PET-OMat-S (machine-learned potential) run on ZrMoH (Amm2) finished: bulk modulus B_0 = 149 GPa
HSE run on tetragonal BaMnSb₂ (I4/mmm), +1.5% uniaxial deformation along [110] finished: largest local spin magnetic moment μ_spin = 4.345 μ_B; vs experiment: BaMnSb2 (I4/mmm): ordered moment 3.95 μB (for Mn, at 4 K, by neutron diffraction, on a single crystal)
r²SCAN run on monoclinic ordered GaP₀.₃₇₅As₀.₆₂₅ (P2), -1.5% uniaxial deformation along [100] finished: longest P bond length in the first coordination shell = 2.381 Å, mean ε_trans = 0.330 %
GGA-PBEsol run on TiRhCoAl (Pmmm) finished: formation energy per atom = -0.73 eV/atom
GGA-PBE run on Ti3SiC4 (P-43m) (remark: doubtful: it includes the strain energy of another functional's geometry) finished: formation energy per atom = -0.09 eV/atom
PET-OMat-S (machine-learned potential) run on hexagonal ordered Sn₀.₅Si₀.₅C (P6₃mc), [11̄00]–[0001] shear strain: +3% finished: energy relative to the unstrained structure = 3.363 meV/atom, τ = 2.709 GPa
GW (G₀W₀@PBE) run on zinc-blende BP (F4̄3m) finished: calculated band gap E_g = 1.92 eV; vs experiment: band gap 2.0 eV (zinc blende)
GGA-PBEsol run on orthorhombic TaNb₂P₃ (Imm2), [010]–[100] shear strain: +2.25% finished: energy relative to the unstrained structure = 4.971 meV/atom, τ = 4.559 GPa